HSE06 hybrid DFT gives Li2InGaSe4 [I-4] an electron effective mass m* of 0.25 m0.

r2SCAN meta-GGA gives tetragonal BeZnSn<sub>2</sub>As<sub>4</sub> [I-4] (keeping the BeCdSn<sub>2</sub>As<sub>4</sub> lattice) an average nearest-neighbor distance of 2.443 Å and an average of the 4 shortest interatomic distances from the Zn site of 2.505 Å.

r2SCAN meta-GGA predicts that EuNiZnAl2 [I4mm] (remark: without LO-TO splitting) has an ω<sub>max</sub>(Γ) of 307 cm-1.

MACE-MPA-0 (machine-learned potential) predicts that orthorhombic TaNbCr<sub>4</sub>C<sub>4</sub>N<sub>2</sub> [Imm2] has a modulus of rigidity (Hill average) of 129.6 GPa, an aggregate Young's modulus Y (VRH) of 336.5 GPa, a max. Γ phonon freq. (computed cell) of 529.5 cm-1, a formation energy referenced to the Amm2 phases of NbCr<sub>2</sub>C<sub>2</sub>N and TaCr<sub>2</sub>C<sub>2</sub>N of 0.117 meV/atom, a polycrystalline Poisson's ratio ν (Hill average) of 0.299 and a polycrystalline P-wave velocity of 7.348 km s⁻¹.

DFT (PBEsol) predicts that antiperovskite Rb3AuO [Pm-3m] has a V/N of 33 Å3/atom. In experiments on it, the volume is 33.29 Å³/atom (diffraction).

PET-MAD-S 1.6 (machine-learned potential) predicts that orthorhombic Ga<sub>6</sub>AsSb<sub>5</sub> [Pmm2] (remark: without LO-TO splitting) has an ω<sub>max</sub>(Γ) of 246 cm-1.

PET-MAD-S 1.6 (machine-learned potential) predicts that MgCu2SnTe4 [I-4] has a modulus of rigidity (Hill average) of 16.82 GPa, an aggregate Young's modulus Y (VRH) of 44.92 GPa, a C<sub>11</sub> of 58.46 GPa, a C<sub>12</sub> of 38.62 GPa, a C<sub>13</sub> of 39.15 GPa and a C<sub>33</sub> of 57.53 GPa.

r2SCAN+D3(BJ)-ATM predicts that anticotunnite Li<sub>2</sub>O has a low-frequency dielectric constant of 12. Experiment gives Li2O (Fm-3m) a static permittivity of 6 (at 7-15 GHz, before irradiation, microwave cavity perturbation).

MACE-MPA-0 (machine-learned potential) gives ZnCdAs4 [P2/m] a V/N of 22 Å3/atom.

HSE06 hybrid DFT predicts that WAl5 [R32] (+3.6% uniaxial strain along [1-100], other dimensions held) has a calculated bandgap energy of 0.0 eV.

HSE06 hybrid DFT gives B3 AlSb a V/N of 29 Å3/atom. Experimentally, it has a volume of 28.86 Å³/atom (diffraction).

HSE06 hybrid DFT predicts that orthorhombic BaScCuS<sub>3</sub> [Cmcm] has a calculated bandgap energy of 1.8 eV. When it is measured, the optical gap is 2.06 eV (at an unstated temperature, by diffuse reflectance, on a powder).

r2SCAN meta-GGA predicts that rhombohedral Al<sub>3</sub>Ga<sub>2</sub>As<sub>5</sub> [R3m] (remark: without LO-TO splitting) has an ω<sub>max</sub>(Γ) of 387 cm-1.

HSE06 hybrid DFT gives rhombohedral GeSc<sub>2</sub>Te<sub>4</sub> [R-3m] a calculated min. direct gap of 1.548 eV.

r2SCAN meta-GGA predicts that orthorhombic AuP [Imma] (remark: doubtful: the gap is so narrow that the bands may be crossed or inverted) has a calculated min. direct gap of 0.192 eV.

HSE06 hybrid DFT predicts that Cu2Te2S [C2/m] has a DOS near E<sub>F</sub> (about ±0.2 eV) of 0.269 states/eV per atom.

r2SCAN meta-GGA predicts that tetragonal Mn<sub>2</sub>FeAl<sub>3</sub> [P4/mmm] (applied [001]–[110] shear of +2.25%) has a magnetic moment per atom of 1.1 μB/atom.

optB86b-vdW+SOC gives γ′-Ni<sub>4</sub>N (biaxially strained by -2.4% in the (001) plane) a magnetic moment per atom of 0.2 μB/atom.

DFT (PBEsol) gives trigonal GaGeSb [P-3m1] a V/N of 27 Å3/atom.

r2SCAN meta-GGA gives CaAuC2 [Amm2] a DOS near E<sub>F</sub> (about ±0.2 eV) of 0.256 states/eV per atom, a mean Fermi velocity ⟨v<sub>F</sub>⟩ of 5.271 10⁵ m/s, an intraband plasma frequency ω<sub>p</sub> (isotropic average) of 3.733 eV and a direction-averaged ρλ of 20.34 10⁻¹⁶ Ω m².

DFT (PBEsol) predicts that orthorhombic Ba<sub>2</sub>PtAu [Amm2] has a DOS near E<sub>F</sub> (about ±0.2 eV) of 0.551 states/eV per atom and a mean Fermi velocity ⟨v<sub>F</sub>⟩ of 5.143 10⁵ m/s.

DD-RSH-CAM predicts that tetragonal Cs<sub>2</sub>SeI<sub>4</sub> [I4/mmm] (biaxially strained by -3% in the (001) plane) has a calculated min. direct gap of 3.489 eV.

PET-OMat-S (machine-learned potential) gives rhombohedral CdHg<sub>3</sub>ZnS<sub>5</sub> [R3m] a lowest optical-branch frequency at the BZ center (negative for an imaginary mode) of 21.60 cm-1.

DFT (PBEsol) gives rhombohedral Ta<sub>2</sub>NbWC<sub>3</sub> [R3m] a DOS near E<sub>F</sub> (about ±0.2 eV) of 0.353 states/eV per atom, a modulus of rigidity (Hill average) of 160.0 GPa, an aggregate Young's modulus Y (VRH) of 409.4 GPa, a C<sub>11</sub> of 535.8 GPa, a C<sub>12</sub> of 172.3 GPa and a C<sub>13</sub> of 211.1 GPa.

DFT (PBEsol) predicts that monoclinic Ta<sub>3</sub>VC<sub>2</sub> [Pm] (remark: without LO-TO splitting) has an ω<sub>max</sub>(Γ) of 719 cm-1.

DFT (PBEsol) gives tetragonal MgGeN<sub>2</sub> [I-42d] (at a pressure of 6 GPa) a calculated min. direct gap of 2.824 eV. In the lab, MgGeN2 (Pna21) shows a band gap of 4.28 eV (film, optical transmittance).

MACE-MPA-0 (machine-learned potential) gives hexagonal KLuO<sub>2</sub> [P6<sub>3</sub>/mmc] (applied [1-100]–[11-20] shear of +2.25%) an E<sub>strained</sub> − E<sub>unstrained</sub> of 1.669 meV/atom and a shearing stress of 1.534 GPa.

r2SCAN+SOC predicts that rhombohedral In<sub>4</sub>PSb<sub>3</sub> [R3m] has a formation energy of -0.2 eV per atom.

r2SCAN meta-GGA gives Ca2Mg3Pd2 [C2/m] (+1% biaxial strain in the (001) plane) a V/N of 23 Å3/atom.

PBE0+SOC predicts that trigonal LiInTe<sub>2</sub> [P-3m1] has a V/N of 27 Å3/atom.

r2SCAN meta-GGA predicts that orthorhombic Ga<sub>3</sub>P<sub>2</sub>As [C222] has a lowest optical-branch frequency at the BZ center (negative for an imaginary mode) of 88.78 cm-1, an average lattice thermal conductivity at 300 K of 40.77 W/mK and an isotropic average of the lattice thermal conductivity tensor at 300 K in the absence of isotopic disorder of 41.95 W/mK.

PET-OMat-S (machine-learned potential) gives triclinic RbGaBrCl<sub>2</sub> [P1] a formation energy of -1.6 eV per atom.